First-principles data

crystal & symmetry & case & experiment & theory & remark & result \\
\hline
MgP$_{4}$ & P2$_{1}$/c, #14 & pressure: 2.5 GPa & - & M06-HF & - & calculated electronic band gap 5.05 eV \\
B3 TiN & - & - & TiN (Fm-3m): formation enthalpy -337.6 kJ/mol (298.15 K) & PET-OMAD-S (machine-learned potential) & - & E$_{form}$ -1.58 eV per atom \\
Li$_{2}$BaAsP & I4mm, #107 & - & - & LAK & - & directional harmonic mean hole mass ⟨1/m$_{h}$*⟩⁻¹ 0.498 m₀ \\
RbNaZn$_{2}$P$_{2}$ & P4mm, #99 & - & - & B3PW91 & - & calculated electronic band gap 1.64 eV \\
Nb$_{2}$SO$_{3}$ & Pm, #6 & - & - & PBEsol+DMFT & - & largest local d moment surviving at long times in the paramagnet 0.141 μB; max. instantaneous d moment 1.551 μB; effective mass enhancement 1.103 \\
Zn2SbBr & I-42d & - & - & PBEsol+U & - & effective mass of electrons 0.11 m₀ \\
Eu$_{2}$O$_{2}$Se & P$\bar{3}$m1, #164 & - & - & PBEsol+SOC & - & electronic DOS in a window of about ±0.2 eV centered on the Fermi energy 1.801 states/eV per atom; largest local magnetic moment (spin contribution) 6.060 μB; maximum absolute m$_{orb}$ over all atomic sites 0.949 μB \\
BaSrZnTeO6 & Cm & - & - & r²SCAN+D4 & - & E$_{form}$ -2.26 eV per atom \\
Mg$_{3}$Nb$_{2}$O$_{8}$ & C2/m, #12 & - & - & HISS & - & lowest optical phonon frequency at Γ (imaginary shown as negative) 128.1 cm^-1 \\
MoP$_{2}$ & Cmc2$_{1}$, #36 & (100) biaxial strain, ε = -1% & unstrained MoP2 (orthorhombic Cmc21): band gap 0 eV (metallic, no gap) & r²SCAN+rVV10 & - & calculated electronic band gap 0.00 eV \\
CdSnGeZnSe$_{4}$ & Pm, #6 & - & - & GGA-PBEsol & doubtful & total (electronic + ionic) dielectric constant 23.4 \\
Au2Se & P-3m1 & - & - & GGA-PBEsol & without LO-TO splitting & top zone-centre optical mode 151 cm^-1 \\
AlTe & Fm$\bar{3}$m, #225 & uniaxial [001] strain of +1.5% & - & vdW-DF-C09 & - & V/N 25.4 Å³/atom \\
LaTaPO & P4/nmm, #129 & - & - & r²SCAN & - & E$_{form}$ -2.16 eV per atom \\
K$_{2}$HgSiSe$_{4}$ & I$\bar{4}$2m, #121 & uniaxial [001] strain of -1.2% & - & r²SCAN & - & energy relative to the unstrained structure 0.912 meV/atom; uniaxial stress (+ tensile, − compressive) -0.880 GPa \\
Al$_{2}$BP$_{3}$ & P3m1, #156 & (0001) biaxial strain, ε = -1% & - & DD-PBE0 & - & calculated electronic band gap 1.52 eV \\